First-principles data

Within MACE-MPA-0 (machine-learned potential), O3-lithium titanium disulfide is found to have an atomic volume of 16.2 Å³ per atom. In experiments on LiTiS2 (P-3m1), the volume is 16.03 Å³/atom (diffraction).
TaGa3 in I4/mmm (at 6 GPa) was studied in PET-OMat-S (machine-learned potential), where its atomic volume equals 15.4 Å³ per atom. Measurements on TaGa3 (I4/mmm) at ambient pressure find a volume of 16.05 Å³/atom (diffraction).